DFT results

Calculations on MoRu (space group P-6m2) with GGA-PBEsol (remark: without LO-TO splitting) yield an ω_max(Γ) of 160 cm-1.
Calculations on tetragonal As2 In4 N1 Sb1 (space group I-4, no. 82) with PET-MAD-S 1.6 (machine-learned potential) (remark: without LO-TO splitting) yield an ω_max(Γ) of 456 cm-1.
With GGA-PBEsol, we obtain for AgInSe2 (space group R-3m) (-1.5% biaxial strain in the (11-20) plane) (remark: without LO-TO splitting) an ω_max(Γ) of 167 cm-1. In the lab, unstrained AgInSe2 (I-42d) shows a highest zone-centre phonon of 219 cm⁻¹ (single crystal, polarised far-infrared reflectivity at room temperature).
Calculations on L21 TaNi2Ga with r²SCAN (remark: without LO-TO splitting) yield an ω_max(Γ) of 199 cm-1.
Calculations on tetragonal O1 Se1 Zn2 (space group I-42d, no. 122) with r²SCAN (remark: without LO-TO splitting) yield an ω_max(Γ) of 457 cm-1.
With r²SCAN, we obtain for trigonal Ge1 O6 Si1 Sn1 (space group P312, no. 149) (-3% biaxial strain in the (0001) plane) (remark: without LO-TO splitting) an ω_max(Γ) of 825 cm-1.
With r²SCAN, we obtain for tetragonal Ca1 Cl2 I2 Rb2 (space group I4/mmm, no. 139) (remark: without LO-TO splitting) an ω_max(Γ) of 277 cm-1.
Calculations on tetragonal Au3 In1 (space group I4/mmm, no. 139) with GGA-PBEsol (remark: without LO-TO splitting) yield an ω_max(Γ) of 142 cm-1.